First-principles data

Within GGA-PBEsol, SrTlAlSe4 [No. 125] (remark: doubtful: the gap is so narrow that the bands may be inverted) is found to have a mean electron effective mass of 0.14 m_e.
AgTlVF6 [F-43m] was studied in LDA, where its density of states within about 0.2 eV of the Fermi level equals 0.908 states/eV per atom, its spin polarisation near the Fermi level equals 100 % and its largest spin moment on one atom equals 1.020 μB.
Within r²SCAN+rVV10, SnWS2Se2 [No. 6] (under 4 GPa) is found to have a volume of 20.9 Å³/atom.
Within HSEsol, arsenopyrite-type IrN2 (-1.5% equibiaxial strain in (100)) is found to have a theoretical smallest direct gap of 1.786 eV.
Within r²SCAN, Zr2CrHf2Mn [Cmcm] is found to have a lowest optical phonon at the zone centre (negative if imaginary) of -106.2 cm⁻¹.
As measured, unstrained GaTaO4 (P2/c) has a band gap of 4.61 eV (powder, diffuse reflectance). Within DD-RSH-CAM, wolframite-type GaTaO4 [No. 13] (-1% equibiaxial strain in (010)) is found to have a theoretical band gap of 6.50 eV.
EuCuAs [I41md] was studied in HSE06 (remark: doubtful: it includes the strain energy of another functional's geometry), where its formation energy equals -0.91 eV/atom.
Pt8Al [I4/mmm] was studied in GGA-PBEsol, where its theoretical band gap equals 0.00 eV.
Within GGA-PBEsol, MgAgHg2Te4 [No. 40] is found to have a lowest optical phonon at the zone centre (negative if imaginary) of 20.64 cm⁻¹.
Within r²SCAN, KYIn2I6 [R3] is found to have a hole mass (harmonic mean over directions) of 0.988 m_e.
Measurements on unstrained CdSe (hexagonal, P63mc) find a band gap of 1.74 eV. wurtzite CdSe [No. 186] (+4.5% shear, axes [11-20] and [0001]) was studied in GGA-PBEsol, where its theoretical band gap equals 0.48 eV.
Fe2Co3MnNi2 [No. 65] was studied in GGA-PBEsol (remark: not the ground state), where its density of states within about 0.2 eV of the Fermi level equals 1.325 states/eV per atom, its spin polarisation near the Fermi level equals 19.77 %, its largest spin moment on one atom equals 2.219 μB, its magnetocrystalline anisotropy (positive for an easy axis) equals 0.016 meV/atom, its magnetocrystalline anisotropy per volume (positive for an easy axis) equals 0.251 MJ/m³ and its orbital moment of the most magnetic element equals 0.045 μB.
Within rev-vdW-DF2, In3GaTeSe3 [R3m] (-0.8% uniaxial strain along [11-20]) is found to have a volume of 29.9 Å³/atom.
Nb2AuAl3 [R-3m] (on the lattice of Nb2NiAl3) was studied in HSE06, where its bulk modulus equals 232 GPa.
Mn3GeN2 [No. 194] was studied in r²SCAN, where its volume equals 11.4 Å³/atom.
Cs2KGaF6 [No. 225] (+3% strain applied along the [001] axis) was studied in HSE06, where its mean electron effective mass equals 0.47 m_e.
ordered Ta0.625Nb0.375 [No. 123] was studied in r²SCAN, where its formation energy equals 0.00 eV/atom.
Within r²SCAN, In3Ga3P5As [No. 156] (-2% strain applied along the [1-100] axis) is found to have an energy relative to the unstrained cell of 3.234 meV/atom and a uniaxial stress, positive in tension of -2.176 GPa.
Ca2Cu2ZnO2S2 [No. 139] (-1.5% equibiaxial strain in (100)) was studied in r²SCAN, where its hole mass (harmonic mean over directions) equals 0.704 m_e, its energy relative to the unstrained cell equals 3.750 meV/atom and its mean in-plane stress, positive in tension equals -2.652 GPa.
CsNa2Cl3 [No. 164] was studied in LDA, where its mean electron effective mass equals 0.41 m_e.
Within GGA-PBEsol, NaAuTeSe2 [No. 15] (remark: doubtful) is found to have a static dielectric constant of 21.8.
Ga3Al3N4Sb2 [P3m1] was studied in r²SCAN, where its density of states within about 0.4 eV of the Fermi level equals 0.185 states/eV per atom.
Ti4TaCrGe4 [P3m1] was studied in r²SCAN, where its net magnetic moment equals 0.28 μB/atom.
Within GGA-PBEsol, CoNiAgAl3 [No. 139] (ordered, space group I4/mmm, 100% unlike pairs) is found to have a volume of 13.0 Å³/atom.